Simulation summary

Compound & Symmetry & System & Functional & Result & measured \\
\hline
NaMoO$_{3}$ & R$\bar{3}$c, #167 & - & PBEsol & unit-cell parameter a 5.444 angstrom; c-axis length 13.36 angstrom; volumetric mass density 4.851 g/cc; avg. NN distance r$_{NN}$ 2.058 angstrom; mean interatomic distance between sodium and its 12 nearest neighbouring atoms 2.726 angstrom & - \\
ordered Hg$_{0.2}$Zn$_{0.8}$S & Cm, #8 & - & PBEsol & unit-cell parameter a 6.666 angstrom; length of lattice vector b 3.848 angstrom; c-axis length 16.04 angstrom & - \\
YB$_{6}$ & Pm$\bar{3}$m, #221 & Lu substituting for Y, substitution level 1/8 & r2SCAN & unit-cell parameter a 4.089 angstrom; ⟨d⟩ from the doped site to its 24 NNs 3.007 angstrom; atomic volume change ΔΩ/Ω$_{0}$ -0.072 % & - \\
ordered GaSe$_{0.25}$S$_{0.75}$ & P3m1, #156 & at a (0001) biaxial strain of -2.4% & PBE+D3(BJ) & unit-cell parameter a 3.546 angstrom; c-axis length 15.83 angstrom & - \\
ordered Na$_{0.5}$Li$_{0.5}$VO$_{3}$ & C2/c, #15 & - & PBEsol & unit-cell parameter a 10.02 angstrom; length of lattice vector b 10.06 angstrom; c-axis length 5.774 angstrom; volumetric mass density 2.802 g/cc; avg. NN distance r$_{NN}$ 1.779 angstrom; conventional unit cell angle β 111.9 degrees & a = 10.184, b = 9.067, c = 5.832 Å (X-ray diffraction, on the paper's own axes) \\
tau-Co$_{23}$B$_{6}$ & - & - & PBE & unit-cell parameter a 10.41 angstrom & a = 10.462 Å (diffraction) \\
ordered Sc$_{0.5}$Al$_{0.5}$N & P4/mmm, #123 & - & PBEsol & unit-cell parameter a 3.037 angstrom; c-axis length 4.315 angstrom & - \\
In$_{15}$SnSb$_{12}$As$_{4}$ & R3m, #160 & - & PBE & unit-cell parameter a 18.52 angstrom; c-axis length 11.31 angstrom & - \\
InGa$_{5}$As$_{2}$Sb$_{4}$ & P3m1, #156 & - & r2SCAN & unit-cell parameter a 4.285 angstrom; c-axis length 20.98 angstrom & - \\
Ge$_{7}$Si$_{5}$ & Cm, #8 & In substituting for Si (site 5 of 5), 10% In substitution & r2SCAN & unit-cell parameter a 14.79 angstrom; length of lattice vector b 3.920 angstrom; c-axis length 9.509 angstrom; ⟨d⟩ from the doped site to its 4 NNs 2.569 angstrom; atomic volume change ΔΩ/Ω$_{0}$ 2.338 % & - \\
Hf$_{2}$Ti$_{3}$CN$_{4}$ & R3m, #160 & - & PBE & unit-cell parameter a 3.117 angstrom; c-axis length 37.85 angstrom & - \\
Ga$_{4}$P$_{3}$N & Amm2, #38 & - & LDA & unit-cell parameter a 3.647 angstrom; length of lattice vector b 7.325 angstrom; c-axis length 10.31 angstrom & - \\
TiTaGe$_{2}$Si$_{2}$ & C2, #5 & Nb substituting for Ta, substitution level 1/6 & PBEsol & unit-cell parameter a 4.869 angstrom; length of lattice vector b 8.419 angstrom; c-axis length 4.980 angstrom; ⟨d⟩ from the doped site to its 14 NNs 2.882 angstrom; atomic volume change ΔΩ/Ω$_{0}$ 0.049 % & - \\
CaPd$_{2}$Si$_{2}$ & I4/mmm, #139 & - & PBEsol & unit-cell parameter a 4.160 angstrom; c-axis length 9.863 angstrom; volumetric mass density 6.015 g/cc; avg. NN distance r$_{NN}$ 2.563 angstrom; shortest nearest-neighbor distance 2.382 angstrom & a = 4.22, c = 9.77 Å \\
InBi & P4/nmm & under +0.5% of biaxial strain in the (001) plane & PBE & unit-cell parameter a 4.995 angstrom; c-axis length 4.999 angstrom & unstrained InBi (P4/nmm): a = 4.959, c = 4.84 Å (15 K, quoted from Kubiak and Janczak) \\
Au & R$\bar{3}$m, #166 & - & PBE & unit-cell parameter a 4.678 angstrom; c-axis length 2.852 angstrom; volumetric mass density 18.16 g/cc; avg. NN distance r$_{NN}$ 2.852 angstrom; mean interatomic distance between gold and its 8 nearest neighbouring atoms 2.860 angstrom & Au (ccp, Fm-3m): density = 19.32 g/cm³ (293 K) \\
AgCu$_{7}$O$_{4}$ & P2/m, #10 & P substituting for O (4-fold site), substitution level 1/8 & PBEsol & unit-cell parameter a 4.476 angstrom; length of lattice vector b 5.645 angstrom; c-axis length 6.574 angstrom; ⟨d⟩ from the doped site to its 4 NNs 2.148 angstrom; atomic volume change ΔΩ/Ω$_{0}$ 3.898 % & - \\
InTe & R3m, #160 & - & PBE+D3(BJ) & unit-cell parameter a 4.326 angstrom; c-axis length 26.04 angstrom; volumetric mass density 5.721 g/cc; avg. NN distance r$_{NN}$ 2.825 angstrom; avg. interlayer spacing 8.681 angstrom & InTe (I4/mcm): density = 6.29 g/cm³ (298 K) \\
beta-Ga2Se3 & Cc & Pb substituting for Ga (site 2 of 2), 1 in 12 & PBE & unit-cell parameter a 6.900 angstrom; length of lattice vector b 12.11 angstrom; c-axis length 6.891 angstrom; ⟨d⟩ from the doped site to its 4 NNs 2.820 angstrom; atomic volume change ΔΩ/Ω$_{0}$ 3.182 % & - \\
CsI3 & Pnma & Te substituting for I (4-fold site), 8.33% Te & PBE & unit-cell parameter a 10.95 angstrom; length of lattice vector b 7.263 angstrom; c-axis length 10.86 angstrom; ⟨d⟩ from the doped site to its 2 NNs 2.928 angstrom; atomic volume change ΔΩ/Ω$_{0}$ 0.605 % & - \\
TiPtSi & Pnma, #62 & - & r2SCAN & unit-cell parameter a 6.353 angstrom; length of lattice vector b 3.796 angstrom; c-axis length 7.351 angstrom & a = 6.335, b = 3.801, c = 7.336 Å (powder XRD, on the paper's own axes) \\
VCo$_{2}$Sn & Fm$\bar{3}$m, #225 & Bi substituting for Sn, substitution level 1/8 & PBEsol & unit-cell parameter a 5.955 angstrom; ⟨d⟩ from the doped site to its 8 NNs 2.617 angstrom; atomic volume change ΔΩ/Ω$_{0}$ 0.937 % & - \\
WReO$_{6}$ & P4/mmm, #123 & Ta substituting for W, substitution level 1/4 & PBEsol & unit-cell parameter a 5.375 angstrom; c-axis length 3.797 angstrom; ⟨d⟩ from the doped site to its 6 NNs 1.951 angstrom; atomic volume change ΔΩ/Ω$_{0}$ 0.966 % & - \\
Li$_{3}$PSeS$_{3}$ & Cm, #8 & - & LDA & unit-cell parameter a 7.855 angstrom; length of lattice vector b 7.850 angstrom; c-axis length 6.265 angstrom & - \\
Ga$_{3}$BP$_{4}$ & R3m, #160 & - & PBE & unit-cell parameter a 3.732 angstrom; c-axis length 36.86 angstrom & - \\
InAlO3 & R3c & - & LDA & unit-cell parameter a 5.110 angstrom; c-axis length 13.21 angstrom & - \\
ordered Ge$_{0.25}$Si$_{0.75}$ & Pmma, #51 & Ga substituting for Si (site 3 of 3), substitution level 1/24 & r2SCAN & unit-cell parameter a 3.897 angstrom; length of lattice vector b 3.868 angstrom; c-axis length 11.03 angstrom; ⟨d⟩ from the doped site to its 4 NNs 2.400 angstrom; atomic volume change ΔΩ/Ω$_{0}$ 0.487 % & - \\
ordered Zr$_{0.25}$Ti$_{0.75}$MoSi$_{2}$ & C2, #5 & Nb substituting for Mo (next to 6 Si and 6 Ti), substitution level 1/8 & PBEsol & unit-cell parameter a 5.906 angstrom; length of lattice vector b 10.29 angstrom; c-axis length 8.459 angstrom; ⟨d⟩ from the doped site to its 12 NNs 2.803 angstrom; atomic volume change ΔΩ/Ω$_{0}$ 0.670 % & - \\
cubic SrTiO$_{3}$ & Pm$\bar{3}$m, #221 & Ag substituting for Sr, substitution level 1/8 & PBEsol & unit-cell parameter a 3.883 angstrom; ⟨d⟩ from the doped site to its 12 NNs 2.793 angstrom; atomic volume change ΔΩ/Ω$_{0}$ -0.311 % & - \\
PdCoOS & R3m, #160 & - & PBEsol & unit-cell parameter a 3.018 angstrom; c-axis length 19.06 angstrom & - \\
ReAg2Cl6 & R-3 & Cd substituting for Ag, 12.5% Cd & rev-vdW-DF2 & unit-cell parameter a 6.501 angstrom; c-axis length 16.79 angstrom; ⟨d⟩ from the doped site to its 3 NNs 2.584 angstrom; atomic volume change ΔΩ/Ω$_{0}$ 0.047 % & - \\
NiAl & Cmmm, #65 & Mn substituting for Ni, 25% Mn doping, +1.6% biaxial strain in the (110) plane & PBEsol & unit-cell parameter a 4.011 angstrom; length of lattice vector b 4.113 angstrom; c-axis length 2.909 angstrom; ⟨d⟩ from the doped site to its 8 NNs 2.498 angstrom; atomic volume change ΔΩ/Ω$_{0}$ 0.120 % & - \\